Mg<sub>4</sub>CdZnS<sub>6</sub> in P2/m, No. 10, 8 GPa; HSE06; lattice constant a: 6.237 Å; lattice constant b: 3.596 Å; lattice constant c: 8.793 Å; density: 3.936 g/cm³; mean distance to the nearest neighbour: 2.524 Å; shortest distance from Mg to its first shell of neighbours: 2.504 Å
Mn3ZnC2 in P63/mmc, no spin; PBEsol; lattice constant a: 2.867 Å; lattice constant c: 16.36 Å; density: 7.252 g/cm³; mean distance to the nearest neighbour: 2.018 Å
Sc<sub>6</sub>S<sub>2</sub>Se<sub>2</sub>Te<sub>5</sub> in C2/m, No. 12; HSE06+D3; lattice constant a: 20.57 Å; lattice constant b: 3.966 Å; lattice constant c: 10.43 Å; density: 4.553 g/cm³; mean distance to the nearest neighbour: 2.684 Å; β of the conventional cell: 104.3 °
hexagonal perovskite barium nickelate, +1% isotropic strain within the (0001) plane; HSE06; lattice constant a: 5.700 Å; lattice constant c: 4.767 Å; density: 6.041 g/cm³; mean distance to the nearest neighbour: 2.060 Å; shortest distance from Ba to its first shell of neighbours: 2.858 Å; longest distance from Ba to its first shell of neighbours: 3.025 Å [experimental value: unstrained BaNiO3 (hexagonal, P63/mmc): a = 5.631, c = 4.808 Å]
Sn<sub>5</sub>S<sub>6</sub>Te<sub>4</sub> in P3m1, No. 156, -1.6% isotropic strain within the (0001) plane; r2SCAN+D3(BJ); lattice constant a: 3.769 Å; lattice constant c: 31.84 Å; density: 5.496 g/cm³; mean distance to the nearest neighbour: 2.681 Å; shortest distance from Te to its first shell of neighbours: 2.881 Å; longest distance from Te to its first shell of neighbours: 2.891 Å
InB<sub>3</sub>N<sub>4</sub> in Cm, No. 8; r²SCAN; lattice constant a: 9.477 Å; lattice constant b: 2.654 Å; lattice constant c: 5.710 Å; density: 4.858 g/cm³; mean distance to the nearest neighbour: 1.567 Å; β of the conventional cell: 104.6 °
Sb<sub>3</sub>S<sub>3</sub>O<sub>2</sub> in I4/mmm, No. 139, -1.5% isotropic strain within the (001) plane; r2SCAN+D3(BJ); lattice constant a: 3.762 Å; lattice constant c: 41.53 Å; density: 5.576 g/cm³; mean distance to the nearest neighbour: 2.318 Å; shortest distance from Sb to its first shell of neighbours: 2.251 Å; longest distance from Sb to its first shell of neighbours: 2.676 Å
Hf<sub>2</sub>ZrTiN<sub>4</sub> in C2/m, No. 12, -1% uniaxial deformation along [100]; r²SCAN; lattice constant a: 10.38 Å; lattice constant b: 3.181 Å; lattice constant c: 5.500 Å; density: 10.24 g/cm³; mean distance to the nearest neighbour: 2.202 Å; shortest distance from Zr to its first shell of neighbours: 2.266 Å
cadmium titanate in Pnma, No. 62; r²SCAN; lattice constant a: 5.438 Å; lattice constant b: 7.641 Å; lattice constant c: 5.322 Å; density: 6.255 g/cm³; mean distance to the nearest neighbour: 2.028 Å [experimental value: a = 5.422, b = 7.62, c = 5.307 Å (295 K, neutron powder diffraction, on the paper's own axes), density = 6.5 g/cm³ (orthorhombic, 298 K)]
Ag<sub>2</sub>FeCuP<sub>2</sub>O<sub>8</sub> in P-4, No. 81, -1.5% uniaxial deformation along [001]; r²SCAN; lattice constant a: 5.551 Å; lattice constant c: 5.996 Å; density: 4.719 g/cm³; mean distance to the nearest neighbour: 1.726 Å; shortest distance from Fe to its first shell of neighbours: 1.969 Å; longest distance from Fe to its first shell of neighbours: 1.969 Å
Ta<sub>3</sub>Pd in Cmmm, No. 65, 12 GPa; r²SCAN; lattice constant a: 3.399 Å; lattice constant b: 4.362 Å; lattice constant c: 8.750 Å; density: 16.62 g/cm³; mean distance to the nearest neighbour: 2.719 Å; shortest distance from Ta to its first shell of neighbours: 2.703 Å
In<sub>7</sub>Te in Fm-3m, No. 225; r²SCAN; lattice constant a: 9.617 Å; density: 6.955 g/cm³; mean distance to the nearest neighbour: 3.400 Å; shortest distance from Te to its first shell of neighbours: 3.400 Å; longest distance from Te to its first shell of neighbours: 3.400 Å
AgCd<sub>2</sub>AlTe<sub>4</sub> in I-42m, No. 121; HSE06; lattice constant a: 6.473 Å; lattice constant c: 12.61 Å; density: 5.468 g/cm³; mean distance to the nearest neighbour: 2.706 Å
Sn<sub>5</sub>S<sub>7</sub> in P-3m1, No. 164; r2SCAN+rVV10; lattice constant a: 3.871 Å; lattice constant c: 21.46 Å; density: 4.876 g/cm³; mean distance to the nearest neighbour: 2.665 Å; shortest distance from Sn to its first shell of neighbours: 2.609 Å; longest distance from Sn to its first shell of neighbours: 2.929 Å
CrRh3 in Pm-3m, spins parallel; PBEsol; lattice constant a: 3.739 Å; density: 11.46 g/cm³; mean distance to the nearest neighbour: 2.644 Å
CaC2 in I4/mmm; PBEsol; lattice constant a: 3.825 Å; lattice constant c: 6.346 Å; density: 2.293 g/cm³; mean distance to the nearest neighbour: 1.688 Å; shortest distance from Ca to its first shell of neighbours: 2.542 Å; longest distance from Ca to its first shell of neighbours: 2.777 Å [experimental value: a = 3.87, c = 6.37 Å (C11 tetragonal), density = 2.22 g/cm³ (tetragonal, 298 K)]
Mg3Sn4GeO8 in Pm; rev-vdW-DF2; lattice constant a: 6.307 Å; lattice constant b: 3.376 Å; lattice constant c: 12.20 Å; density: 4.792 g/cm³; mean distance to the nearest neighbour: 2.041 Å; β of the conventional cell: 93.14 °
HfTi3O8 in Immm, -0.8% uniaxial strain along [100]; HSE06; lattice constant a: 5.990 Å; lattice constant b: 6.560 Å; lattice constant c: 6.615 Å; density: 5.751 g/cm³; mean distance to the nearest neighbour: 1.948 Å; shortest distance from O to its first shell of neighbours: 1.923 Å
RbLiZnS<sub>2</sub> in I-4m2, No. 119; PBEsol; lattice constant a: 3.951 Å; lattice constant c: 13.42 Å; density: 3.518 g/cm³; mean distance to the nearest neighbour: 2.595 Å
C20H12F2N4O4 in C2/c, +0.5% biaxial strain in the (100) plane; rVV10; lattice constant a: 10.20 Å; lattice constant b: 9.645 Å; lattice constant c: 17.26 Å; density: 1.625 g/cm³; mean distance to the nearest neighbour: 1.186 Å; shortest distance from N to its first shell of neighbours: 1.337 Å [experimental value: C20H12F2N4O4 (C2/c): a = 10.8, b = 9.616, c = 17.421 Å (single crystal, 293 K, single-crystal diffraction, on the paper's own axes)]
HoMn<sub>2</sub> in Fd-3m, No. 227; PBEsol; lattice constant a: 7.033 Å; density: 10.49 g/cm³; mean distance to the nearest neighbour: 2.630 Å
FeCl2F6 in R-3, at 3 GPa; r2SCAN+D3(BJ); lattice constant a: 6.956 Å; lattice constant c: 8.562 Å; density: 3.342 g/cm³; mean distance to the nearest neighbour: 1.785 Å; shortest distance from Cl to its first shell of neighbours: 1.887 Å; longest distance from Cl to its first shell of neighbours: 1.887 Å
CdBr<sub>3</sub> in C2, No. 5; PBEsol; lattice constant a: 12.09 Å; lattice constant b: 6.295 Å; lattice constant c: 8.825 Å; density: 4.157 g/cm³; mean distance to the nearest neighbour: 2.581 Å; β of the conventional cell: 123.1 °
Ge<sub>4</sub>STe<sub>3</sub> in R3m, No. 160; HSE06; lattice constant a: 8.199 Å; lattice constant c: 10.87 Å; density: 5.553 g/cm³; mean distance to the nearest neighbour: 2.625 Å; shortest distance from Ge to its first shell of neighbours: 2.457 Å; longest distance from Ge to its first shell of neighbours: 3.193 Å
Nb5CuAl4 in P4/mmm, +0.8% biaxial strain in the (110) plane; r²SCAN; lattice constant a: 2.802 Å; lattice constant c: 20.78 Å; density: 6.475 g/cm³; mean distance to the nearest neighbour: 2.787 Å; shortest distance from Cu to its first shell of neighbours: 2.751 Å; longest distance from Cu to its first shell of neighbours: 2.802 Å
C<sub>10</sub>H<sub>4</sub>N<sub>2</sub>S<sub>2</sub> in P-1, No. 2, 2 GPa; r2SCAN+D3(BJ); lattice constant a: 3.571 Å; lattice constant b: 7.266 Å; lattice constant c: 7.789 Å; density: 1.804 g/cm³; mean distance to the nearest neighbour: 1.236 Å; shortest distance from H to its first shell of neighbours: 1.078 Å
SmCo2P2 in I4/mmm, +1.6% uniaxial strain along [001]; PBEsol; lattice constant a: 3.788 Å; lattice constant c: 9.777 Å; density: 7.816 g/cm³; mean distance to the nearest neighbour: 2.366 Å; shortest distance from Sm to its first shell of neighbours: 2.977 Å; longest distance from Sm to its first shell of neighbours: 3.092 Å
MgZr<sub>2</sub>Pt<sub>4</sub>Zn in R-3m, No. 166, ordered R-3m structure with 100% unlike-atom pairs; r²SCAN; lattice constant a: 4.579 Å; lattice constant c: 22.38 Å; density: 12.91 g/cm³; mean distance to the nearest neighbour: 2.784 Å
W2Mo3Ni in Cm; r²SCAN; lattice constant a: 9.097 Å; lattice constant b: 2.629 Å; lattice constant c: 8.550 Å; density: 13.08 g/cm³; mean distance to the nearest neighbour: 2.625 Å; β of the conventional cell: 117.5 °
NbMoN2 in R-3m, at 6 GPa; r²SCAN; lattice constant a: 3.120 Å; lattice constant c: 14.61 Å; density: 8.776 g/cm³; mean distance to the nearest neighbour: 2.172 Å; shortest distance from Mo to its first shell of neighbours: 2.177 Å; longest distance from Mo to its first shell of neighbours: 2.177 Å
Nb<sub>8</sub>Ru in I4/mmm, No. 139; r²SCAN; lattice constant a: 9.783 Å; lattice constant c: 3.267 Å; density: 8.967 g/cm³; mean distance to the nearest neighbour: 2.795 Å; shortest distance from Nb to its first shell of neighbours: 2.781 Å; longest distance from Nb to its first shell of neighbours: 3.300 Å
Mn3Fe2Co2 in R3m; r²SCAN; lattice constant a: 2.425 Å; lattice constant c: 41.78 Å; density: 9.235 g/cm³; mean distance to the nearest neighbour: 2.399 Å